Calculated properties

Formula; Space group; Case; Method; Remark; Calculated band gap [eV]; experiment
RuIrCo; P3m1; -; AM05; -; 0.00; -
SrCaAsI; Pmm2; -; HSE03; -; 1.15; -
H2CdO2; P-3m1; -2.4% biaxial strain in the (0001) plane; GW (G0W0@PBE); -; 3.43; H2CdO2 (P-3m1): band gap 4.45 eV (nanostructure, 40 nm, optical absorption)
Nb3Sn; Pm-3m; external pressure of 6 GPa; r2SCAN meta-GGA; -; 0.00; Nb3Sn (phase not stated) at ambient pressure: band gap 0 eV (a metal, no gap)
Ir4SiGe3; Cm; -; r2SCAN+rVV10; -; 0.00; -
KMgH3; Pm-3m; -0.75% biaxial strain in the (001) plane; HSEsol; -; 3.50; -
Li2SrTaNbO7; I4mm; -; DFT (PBEsol); -; 1.59; -
LaY4As5; R-3m; -; HSEsol; -; 0.00; -
Sr2ZrHfO6; P4mm; -; DFT (PBEsol); -; 3.36; -
SnSiC2; P3m1; on the lattice of PbSiC2; HSE06@PBE; -; 1.92; -
LiBiO3; R-3c; -3% biaxial (0001) strain at constant perpendicular cell length; HSE06@PBE; -; 2.05; unstrained LiBiO3 (Pccn): optical gap 1.8 eV (diffuse reflectance)
HfSnS2Se2; P2/m; -; RPBE; -; 0.00; -
cubic perovskite CsGeBr3; -; -; HSE06@PBE; -; 1.29; -
CuGaSiO4; Cc; -; HSE06+D4; -; 1.73; -
MoSSe; P-6m2; P-6m2 ordering, 5% unlike pairs; HSE06@PBE; -; 0.87; MoSSe (P3m1): optical gap 1.78 eV (film, 1 layer, 0 K, photoluminescence of the neutral exciton)
PbSnO3; Pm-3m; on the lattice of PbTiO3; DFT (PBEsol); -; 2.85; unstrained PbSnO3 (Fd-3m): band gap 2.8 eV (powder, UV-vis diffuse reflectance)
K5PS4Cl2; Amm2; with the lattice vectors of Ag5PS4Cl2; r2SCAN meta-GGA; -; 2.63; -
tetragonal perovskite BaTiO3; -; -; PBE+U; -; 2.08; band gap 3.2 eV (tetragonal, approximate)
Ir2Co3AgAl6; P-3m1; -; DFT (PBE); -; 0.00; -
VSi2; Cmcm; -; DFT (PBE); -; 0.00; VSi2 (P6222): band gap 0 eV (a metal, no gap)
ScGaAl4N6; Cm; with the lattice vectors of ScInAl4N6; rev-vdW-DF2; -; 3.14; -
Sb2Se2Te; R3m; -; GW (G0W0@PBE); doubtful: the step to a band edge, which was taken from another method's bands, may not hold here; 0.24; -
Hf3N2O3; Cmcm; -2.25% [100] uniaxial strain, lateral dimensions fixed; vdW-DF-cx; -; 3.31; -
In2Al4NP5; Cm; -; HSE06 hybrid DFT; -; 0.66; -
Te; P3121; -; r2SCAN meta-GGA; -; 0.47; band gap 0.33 eV
GaIn4P4As; R3m; -; DFT (PBEsol); doubtful: the gap is so narrow that the bands may be crossed or inverted; 0.10; -
In4PAs2Sb; Amm2; [010] axis strained uniaxially by +0.8%; DFT (PBE); -; 0.00; -
HfCl4; P2/c; -1% uniaxial strain along [001]; GLLB-SC; -; 6.39; -
SnSi3C4; P3m1; -; DFT (PBE); -; 1.11; -
Mo3S4Te2; -; 2D slab, uniaxial strain εxx = +1.6%, x ∥ shortest lattice vector; PBE0@PBE; -; 2.67; -
TiCr2Ge6; C222; (001) in-plane biaxial strain of -3%; BLYP; -; 0.00; -
VNbO4; Pc; (001) in-plane biaxial strain of -0.8%; r2SCAN meta-GGA; -; 0.00; -